[DFT (LDA)] Mn₂ZnTe₃ (P3̄m1), -1% uniaxial strain along [0001]: density of states within about 0.2 eV of the Fermi level = 0.696 states/eV per atom, spin polarisation near the Fermi level = -33.75 %, largest spin moment on one atom = 3.405 μB, energy relative to the unstrained cell = 0.395 meV/atom, uniaxial stress, positive in tension = -0.596 GPa
[LDA (VWN)] MgLa₂O₄ (I4/mmm), +1.6% biaxial strain in the (001) plane, other dimensions held: calculated band gap = 2.41 eV
[GFN1-xTB (tight binding)] Sn2Si6C5Ge3 (P3m1): density of states within about 0.4 eV of the Fermi level = 0.135 states/eV per atom
[HSE06@PBE] Ga₂AlN₃ (Cmc2₁), -2.4% biaxial strain in the (001) plane, other dimensions held: calculated smallest direct gap = 4.276 eV [observed: Ga2AlN3 (alloy, P63mc): band gap 4.09 eV (film, photoluminescence peak)]
[rev-vdW-DF2] YSc₂N₃ (Immm) (remark: without LO-TO splitting): highest zone-center phonon frequency = 554 cm⁻¹
[PET-OMat-S+D3(BJ) (machine-learned potential)] Cd₃ZnSe₂Te₂ (Cm), -1% uniaxial strain along [001]: energy relative to the unstrained cell = 0.407 meV/atom, uniaxial stress, positive in tension = -0.425 GPa
[RPBE] Ti3MoRuCo (P4mm), +1% biaxial strain in the (001) plane, other dimensions held: net magnetic moment = 0.07 μB per atom
[SevenNet-l3i5+D3(BJ) (machine-learned potential)] BaH₂ (Pnma): formation energy = -0.56 eV per atom [observed: formation enthalpy -40.8 kcal/mol (298 K)]
[DFT (PBE)] Cd₂ZnS₃ (C2), +2% biaxial strain in the (001) plane: mean electron effective mass = 0.14 electron masses
[DFT (PBEsol)] Cs2AgSbBr6 double perovskite (Fm-3m), -3% biaxial strain in the (001) plane: volume = 32.8 Å³ per atom
[PET-MAD-S 1.6 (machine-learned potential)] In₅S₅Cl (P2₁/m), +1.5% biaxial strain in the (001) plane: volume = 24.6 Å³ per atom [observed: unstrained In5S5Cl (P21/m): volume 23.65 Å³/atom (diffraction)]
[PBE+D4] ordered In₀.₅Ga₀.₅As (R3̄m), -1.6% biaxial strain in the (0001) plane: density of states within about 0.2 eV of the Fermi level = 0.541 states/eV per atom, mean Fermi velocity = 7.731 10⁵ m/s, energy relative to the unstrained cell = 2.528 meV/atom, mean in-plane stress, positive in tension = -1.215 GPa
[DFT (PBEsol)] HfTi2N3 (C2/m), +3% biaxial strain in the (001) plane: volume = 10.5 Å³ per atom
[DFT (PBE)] SnGe₃S₂Se₂ (Imm2): volume = 24.1 Å³ per atom
[DFT (r2SCAN)] MgZn2O3 (P63mc), on the lattice of CdZn2O3: calculated band gap = 1.60 eV [observed: MgZn2O3 (alloy, P63mc): band gap 3.99 eV (film, optical transmission)]
[HSEsol] LaYNb₂O₈ (C2), -1.5% uniaxial strain along [010]: calculated smallest direct gap = 5.277 eV
[DFT (PBEsol)] orthorhombic YbH₂, +1% uniaxial strain along [100]: lattice constant c = 6.551 Å, density = 9.001 g/cm³, mean distance to the nearest neighbour = 2.235 Å, shortest distance from Yb to its first shell of neighbours = 2.172 Å, longest distance from Yb to its first shell of neighbours = 2.498 Å, mean transverse strain = -0.195 % [observed: YbH2 (Pnma): a = 5.871, b = 3.561, c = 6.763 Å (diffraction, on the paper's own axes); unstrained YbH2 (orthorhombic, Pnma): density 8.09 g/cm³]
[PET-OMat-S (machine-learned potential)] RbO3Cl (R3m), -0.8% uniaxial strain along [1-100]: volume = 20.1 Å³ per atom [observed: unstrained RbO3Cl (R3m): volume 17.51 Å³/atom (diffraction)]
[GFN1-xTB (tight binding)] ordered Sn₀.₂Si₀.₈C (I4̄m2), +0.75% biaxial strain in the (100) plane: volume = 11.8 Å³ per atom
[DFT (PBEsol)] LaAlO₃ (I4/mcm), +1% uniaxial strain along [001]: calculated band gap = 3.33 eV [observed: unstrained LaAlO3 (amorphous): band gap 5.6 eV]
[DFT (PBE)] Rb₂KInF₆ (Fm3̄m), +3.6% biaxial strain in the (001) plane: mean electron effective mass = 0.57 electron masses
[hybrid DFT (HSE06)] BaAl₂ZrO₆ (R32): calculated band gap = 4.55 eV
[DFT (PBEsol)] HfSi₃O₈ (C2): formation energy = -2.98 eV per atom
[DFT (r2SCAN)] WSeTe, 2D sheet (remark: doubtful): ionization potential = 5.50 eV
[DFT (PBE)] Sr2HfTiO6 (Fm-3m), +2.4% biaxial strain in the (111) plane (remark: doubtful): energy relative to the unstrained cell = 14.07 meV/atom
[RPBE] BiFeO₃ (R3c) (remark: not the ground state): density of states within about 0.2 eV of the Fermi level = 0.554 states/eV per atom, spin polarisation near the Fermi level = -55.31 %, largest spin moment on one atom = 3.299 μB [observed: ordered moment 3.7 μB (perovskite, for Fe, neutron diffraction)]
[DFT (PBEsol)] Pt3NiAl4 (R3), +1% uniaxial strain along [1-100]: mean transverse strain = -0.317 %
[DFT (PBEsol)] Cd2HgSe3 (P3m1): formation energy = -0.44 eV per atom
[DFT (PBEsol)] Ga₂AlSb₃ (I4̄m2) (remark: without LO-TO splitting): highest zone-center phonon frequency = 327 cm⁻¹
[DFT (r2SCAN)] Zn₂NiO₃ (P3̄m1), on the lattice of Mn2NiO3: net magnetic moment = 0.00 μB per atom
[SCAN] TaMo (R3̄m): density of states within about 0.2 eV of the Fermi level = 0.891 states/eV per atom
[WC] MgCdInGa3O8 (R3m) (remark: doubtful: it includes the strain energy of another functional's geometry): formation energy = -1.88 eV per atom